Simulation summary

* NiCo3Si8 (space group Cmmm): DFT (r2SCAN) DOS within ~0.4 eV of E_F 0.249 states/eV per atom
* YGaN2 (space group P3m1): DFT (LDA) C33 193.1 GPa, C44 28.97 GPa, Poisson's ratio (Voigt–Reuss–Hill average) 0.374, v_L (polycrystal) 5.878 km s⁻¹, transverse acoustic velocity v_T in polycrystalline form 2.640 km s⁻¹, Debye characteristic temperature from elastic data 365.7 K
* HfSi2O6 (space group C222): DFT-PBEsol density 3.598 g/cm^3, average distance from each atom to its closest neighbor 1.657 angstrom, a 5.188 angstrom, lattice parameter b 9.831 angstrom, c-axis lattice parameter 5.983 angstrom, average nearest-neighbor distance at the 4-coordinate Hf site 1.928 angstrom
* Na2Te (space group Fm-3m): SCAN volume per atom 31.8 Å^3/atom; vs experiment: volume 32.60 Å³/atom (diffraction)